DFT results

r²SCAN gives GaAl₂Sb₂As [Imm2, #44] a theoretical band gap of 0.82 eV.

HSE06@PBE gives a sheet of SrBiS2F [P4/nmm] (1 layer) a theoretical band gap of 1.28 eV. As measured, SrBiS2F (P4/nmm) has an optical gap of 1.07 eV (at an unstated temperature, by optical absorption, on a powder).

PBEsol predicts that the (112̄0) surface of Ga₂NAs [P3m1, #156] (3.6 Å thick) has a theoretical band gap of 2.03 eV.

PBE predicts that the (112̄0) surface of SnSeTe [P3m1, #156] (10.3 Å thick) has a theoretical band gap of 0.00 eV.